At the r²SCAN level, MnNaAs [No. 129] shows a density of 4.14 g/cm³, an energy above competing phases of -174 meV/atom and a cohesive energy of 3.08 eV/atom. When MnNaAs (P4/nmm) is measured, the density is 4.09 g/cm³ (Cu2Sb type, measured density).
According to r2SCAN+rVV10, Sr4ONH2 [No. 166] has a computed band gap of 0.00 eV.
At the r²SCAN level, SnNiDy [No. 62] shows a density of 9.38 g/cm³, an energy above competing phases of -43 meV/atom and a states at Fermi level of 0.53 per eV per atom.
According to HSE, PtCaO3 [No. 63] has a computed band gap of 3.09 eV.
At the Boltzmann equation in PET-MAD, on a structure that the potential relaxed and DFT didn't level, GaCdBaCsTe4 [No. 15] (temperature: 300) shows a share of the lattice thermal conductivity that is tunnelling between modes at 300 K by the Boltzmann equation in a learned potential of 46.50 %, a share of the heat-carrying phonons' scattering that is by four-phonon collisions at 300 K by the Boltzmann equation in a learned potential of 12.8 %, a free path beyond which half of the heat is carried at 300 K by the Boltzmann equation in a learned potential of 8.8 nm, a lattice thermal conductivity along a at 300 K by the Boltzmann equation in a learned potential of 0.30 W/(m K), a lattice thermal conductivity along b at 300 K by the Boltzmann equation in a learned potential of 0.34 W/(m K) and a lattice thermal conductivity along c at 300 K by the Boltzmann equation in a learned potential of 0.27 W/(m K).
At the r²SCAN level, Al2TiO5 [Pnma] shows a formation energy of -3.27 eV/atom. In the lab, Al2TiO5 (Cmcm) shows a formation enthalpy of -2625.5 kJ/mol (298 K).
At the HSE level, Be4CdTe5 [No. 119] shows a computed least direct gap of 2.48 eV.
At the HSE level, Cs4Sr4As3O12B [No. 146] (temperature: 300) shows a lattice thermal conductivity along c at 300 K by the Boltzmann equation in HSE06 of 0.48 W/(m K).
According to r2SCANh, LiLuSiO4 [Pnma] has a formation energy of -3.27 eV/atom.
According to r²SCAN, In2K2As3 [No. 12] has a volume of 32.3 Å³/atom. Measurements on In2K2As3 (P21/c) find a volume of 28.87 Å³/atom (diffraction).
According to r²SCAN, Y3InTe6 [I41/amd] has a bulk modulus of 33 GPa.
At the r²SCAN level, ScLi2Cs3Cl2F6 [No. 164] shows a density of 3.59 g/cm³, an energy above competing phases of 20 meV/atom and a cohesive energy of 4.42 eV/atom.
At the r²SCAN level, the (10-1) surface of NaMoO2 [P-1] (remark: may be polar) shows a surface energy of 1.65 J/m2.
At the r²SCAN level, Ta2Ti2Sr3KO12 [No. 166] shows a density of 6.33 g/cm³, an energy above competing phases of 0 meV/atom, a cohesive energy of 6.56 eV/atom and a states at Fermi level of 0.13 per eV per atom.
At the r2SCAN+rVV10 level, In2MgSiP4 [No. 121] shows a volume of 23.0 Å³/atom.
At the r2SCAN+rVV10 level, SnAgTm [No. 216] shows a bulk modulus of 85 GPa.
At the r²SCAN level, the (11-1) surface of GaRb2CsOS2 [No. 14] shows a surface energy of 0.27 J/m2.
At the r²SCAN level, ZrHf2MgN4 [No. 139] shows a formation energy of -1.83 eV/atom.
According to Boltzmann equation in r2SCAN, ZnCu2SiSeS3 [No. 8] has a share of the lattice thermal conductivity that is tunnelling between modes at 300 K by the Boltzmann equation in r2SCAN of 1.75 %, a ratio of the best direction's lattice thermal conductivity to the worst's at 300 K by the Boltzmann equation in r2SCAN of 1.15, a lattice thermal conductivity in its worst direction at 300 K by the Boltzmann equation in r2SCAN of 6.38 W/(m K), a mean width of the phonons, as a share of their frequency, at 300 K by the Boltzmann equation in r2SCAN of 2.47 % and a mean lattice thermal conductivity in r2SCAN at 300 K of 6.72 W/(m K).
According to r²SCAN, the (101) surface of Be2As2O7 [No. 31] has a surface energy of 0.63 J/m2.
According to phonons alone in r2SCAN, at 300 K, Y4ZnS3 [Pm-3m] (spin-orbit: if heavy) has a phonon-limited resistivity at 300 K of 51.98 μΩ cm and a mean free path of electrons at 300 K in r2SCAN, with any correction for spin-orbit coupling of 6.0 nm.
According to r2SCAN+U, with HSE06's ε∞, Ti2MnCu2O8 [No. 12] has a highest vibration at Γ, with the longitudinal shift of 751 cm⁻¹ and a static birefringence of 2.46.
At the r2SCAN+rVV10 level, nitrosonium hexafluoroarsenate [No. 205] shows a density of 3.27 g/cm³ and a cohesive energy of 3.58 eV/atom.
At the r²SCAN level, Ga2AuCuTe4 [No. 7] shows a volume of 28.6 Å³/atom.